First-principles data

Pd3Co (space group I4/mmm)
functional: PBEsol
density: 11.47 g/cm³
mean distance to the nearest neighbour: 2.679 Å
lattice constant a: 3.789 Å
lattice constant c: 7.628 Å
mean distance from the Pd site to its 12 nearest neighbours: 2.685 Å

GaIn7Se4S4 (space group P3m1), at 2 gigapascals
functional: rev-vdW-DF2
volume: 26.1 Å³ per atom

BiSnHg (space group I4mm)
functional: MACE-MPA-0 (machine-learned potential)
energy of formation: 0.06 eV per atom

eriochalcite (H4CuO2Cl2), at 7.5 gigapascals
functional: TASK
remark: doubtful
mean electron mass: 1.97 electron masses

NaCNS (space group Pbcm)
functional: CHGNet 0.3.0 (machine-learned potential)
volume: 20.7 Å³ per atom
expt.: NaCNS (Pnma): volume 19.36 Å³/atom (diffraction)

Mo3Hf4 (space group R-3m)
functional: SCAN+rVV10
density of states within about 0.2 eV of the Fermi level: 1.196 states/eV per atom

BiY2Se (space group Fd-3m)
functional: r2SCAN
density: 7.008 g/cm³
mean distance to the nearest neighbour: 2.982 Å
lattice constant a: 12.09 Å
mean distance from the Se site to its 6 nearest neighbours: 2.939 Å

SnMgS2 (space group Pmm2)
functional: MACE-MPA-0 (machine-learned potential)
energy of formation: -0.84 eV per atom